| formula | space group | method | heat of formation [eV atom⁻¹] | lab value |
|---|---|---|---|---|
| MoCoSr2O6 | Fm-3m | r2SCAN+U | -2.5 | MoCoSr2O6 (I4/m): formation enthalpy -2423 kJ/mol, or -2.511 eV/atom (powder, 298.15 K, drop solution calorimetry) |
| SbSeI (antimony selenoiodide) | F-43m | r²SCAN | -0.3 | SbSeI (Pnma): formation enthalpy -0.322 eV/atom (vapour pressure measurement) |
| NiMgSi | Cmcm | r²SCAN | -0.4 | - |
| ordered BiI0.5Br0.5 | C2/m | HSEsol | -0.4 | - |
| CoSeBr2 | Fdd2 | r2SCAN+rVV10 | -0.4 | - |
| SbAsO3 | I4_1md | GGA-PBE | -1.2 | - |
| Mn2LiOF3 | I4mm | r2SCAN+U | -2.6 | - |
| Sn2CuP2 | R-3m | GGA-PBE | 0.1 | - |
| NiFe2O4 (nickel ferrite) | P-1 | r2SCAN+U | -1.6 | NiFe2O4 (trevorite, Fd-3m): formation enthalpy -258.1 kcal/mol |
| AgBaP | P-6m2 | r²SCAN | -0.9 | - |
| Be3Mn2Ge | P6_3/mmc | r²SCAN | -0.1 | - |
| Mn2CrO4 | Fd-3m | r2SCAN+rVV10 | -2.0 | - |
| SrGeB2O6 | R-3 | HSE | -2.5 | - |
| NbNiS2 | P6_3mc | r²SCAN | -1.0 | - |
| RbTiI3 | Pnma | r2SCAN+rVV10 | -1.2 | - |
| Zn4KSb3 | P-6m2 | GGA-PBE | -0.2 | - |